Ta<sub>4</sub>WC<sub>5</sub> (100) surface in I4/m, #87, 7.1 Å thick film
functional: PBE
average nearest-neighbor distance: 2.093 Å
vertical distance between the film's topmost and bottommost nuclei: 6.413 Å
minimum interatomic distance: 2.021 Å

GaAl3Sb4 in R3m
functional: PBE
a-axis lattice constant: 4.407 Å
lattice constant c: 43.10 Å
D<sub>calc</sub>: 4.383 g/cm3
average nearest-neighbor distance: 2.696 Å
minimum interatomic distance: 2.691 Å

MnFeNi<sub>2</sub> (100) surface in I-4m2, #119, 7.1 Å thick film
functional: PBEsol
magnetic moment per atom: 1.96 Bohr magnetons per atom

NiFe<sub>2</sub>Co in P-6m2, #187
functional: EAM (force field)
volume: 11.3 Å3/atom

LuLa, slab model of the (11-20) surface, t ≈ 11 Å, outermost La atoms replaced with Ca
functional: r2SCAN
D(E) averaged from about 0.2 eV below to about 0.2 eV above E<sub>F</sub>: 1.378 states/eV per atom

zinc tin arsenide in P3m1, #156, neutral Zn self-interstitial, 36-atom host supercell, chemical potentials taken from the elemental phases
functional: LDA
remark: doubtful: it includes the strain energy of another functional's geometry
formation enthalpy: 0.67 eV

MoSi<sub>2</sub>C<sub>3</sub> in P3m1, #156, neutral Si vacancy defect (site 4 of 4), 48-atom simulation cell
functional: PBEsol
mean radial displacement of the defect's first coordination shell (positive outward): 0.168 Å
displacement d<sub>max</sub> of the most displaced host atom: 0.205 Å

zinc silicon phosphide (11-20) surface in P3m1, #156, 7.5 Å thick film
functional: PBEsol
theoretical min. direct gap: 0.946 eV
expt.: bulk ZnSiP2 (chalcopyrite, I-42d): smallest direct gap 2.98 eV (A transition, pseudodirect material)

InGa<sub>3</sub>Te<sub>2</sub>Se<sub>2</sub> in P3m1, #156, Hg on the Ga site (next to 1 Ga and 3 Se), sublattice concentration 1/12
functional: revPBE+D3(BJ)
remark: doubtful: it includes the strain energy of another functional's geometry
energy of substitution: 0.90 eV

Sn2GeSeTe2 in P3m1, neutral Sn vacancy (next to 6 Te), 24-atom cell, from the pure elements
functional: r2SCAN
remark: doubtful
formation enthalpy: 0.66 eV

B2 iron rhodium in Pm-3m, #221
functional: PBEsol
a-axis lattice constant: 2.966 Å
D<sub>calc</sub>: 10.10 g/cm3
average nearest-neighbor distance: 2.569 Å
minimum interatomic distance: 2.569 Å
expt.: a = 2.993 Å (diffraction)

Mo2C in Pbcn
functional: LDA (VWN)
theoretical energy band gap: 0.00 eV
expt.: band gap 0 eV (a metal, no gap)

Ga<sub>3</sub>SbAs<sub>2</sub> (11-20) surface in P3m1, #156, 8.4 Å thick film
functional: HSEsol
CBM depth below vacuum: 3.84 eV

indium phosphide
functional: PBEsol
volume: 25.3 Å3/atom
expt.: volume 25.41 Å³/atom (diffraction)

TiSnS4 in Imma, Sb substituting for Sn, 1 in 6
functional: PBE
remark: doubtful: it includes the strain energy of another functional's geometry
energy of substitution: 0.46 eV

rock-salt aluminum arsenide, Se on the As site, sublattice concentration 1/27
functional: r2SCAN
a-axis lattice constant: 5.262 Å
mean dopant–neighbour distance over the 6 closest atoms: 2.705 Å
ΔV<sub>atom</sub>/V<sub>atom</sub>: 0.242 %

WGeSi in I4mm, #107, In on the Si site, sublattice concentration 1/9
functional: PBE
D(E) averaged from about 0.4 eV below to about 0.4 eV above E<sub>F</sub>: 0.227 states/eV per atom

CsSbO<sub>2</sub> (001) surface in C2/c, #15, 7.1 Å thick film
functional: LDA
CBM depth below vacuum: 2.21 eV

ScIn<sub>2</sub>AlN<sub>4</sub> (010) surface in Cm, #8, 5.1 Å thick film
functional: r2SCAN
γ<sub>surf</sub>: 1.69 J m⁻²

Li<sub>2</sub>Ag<sub>5</sub> (100) surface in C2/m, #12, 9.6 Å thick film
functional: PBE
theoretical energy band gap: 0.00 eV

ordered In<sub>0.5</sub>Ga<sub>0.5</sub>Se in R3m, #160, two-dimensional structure, 2-layer
functional: HSE06@PBE
remark: doubtful
VBM depth below vacuum: 6.07 eV

NiFe (11-20) surface in R-3m, #166, 6.2 Å thick film
functional: PBEsol
γ<sub>surf</sub>: 2.65 J m⁻²

Ni<sub>2</sub>In<sub>3</sub> (0001) surface in P-3m1, #164, 21.1 Å thick film
functional: PBEsol
average nearest-neighbor distance: 2.618 Å
vertical distance between the film's topmost and bottommost nuclei: 19.53 Å
minimum interatomic distance: 2.596 Å

c-boron arsenide (110) surface, 10.2 Å thick film
functional: PBEsol
CBM depth below vacuum: 4.83 eV

FeCo<sub>4</sub> (001) surface in Immm, #71, 18.9 Å thick film
functional: MEAM (force field)
γ<sub>surf</sub>: 2.06 J m⁻²

ordered AlP<sub>0.25</sub>As<sub>0.75</sub> (010) surface in Cm, #8, 6.0 Å thick film
functional: r2SCAN
CBM depth below vacuum: 4.36 eV

ditantalum silicide in I4/mcm, #140
functional: PBE
a-axis lattice constant: 6.195 Å
lattice constant c: 5.080 Å
D<sub>calc</sub>: 13.28 g/cm3
average nearest-neighbor distance: 2.609 Å
minimum interatomic distance: 2.540 Å
expt.: a = 6.157 Å (tetragonal), density 13.554 g/cm³ (X-ray)

iron, slab model of the (001) surface, t ≈ 13 Å, outermost Fe atoms replaced with Ta
functional: PBEsol
E<sub>vac</sub> − E<sub>F</sub>: 4.94 eV

TiPtSi<sub>2</sub> in Pm, #6
functional: PBE
D(E) averaged from about 0.4 eV below to about 0.4 eV above E<sub>F</sub>: 0.588 states/eV per atom

zinc-blende boron phosphide (110) surface, 4.8 Å thick film
functional: PBE
E<sub>vac</sub> − E<sub>F</sub>: 5.85 eV

OsRuAl<sub>4</sub> (100) surface in C2/m, #12, 12.5 Å thick film
functional: PBE
E<sub>vac</sub> − E<sub>F</sub>: 3.18 eV

ZrTi<sub>2</sub>N<sub>3</sub> (10-10) surface in P-3m1, #164, 10.7 Å thick film
functional: PBEsol
remark: doubtful: it includes the strain energy of another functional's geometry
γ<sub>surf</sub>: 2.82 J m⁻²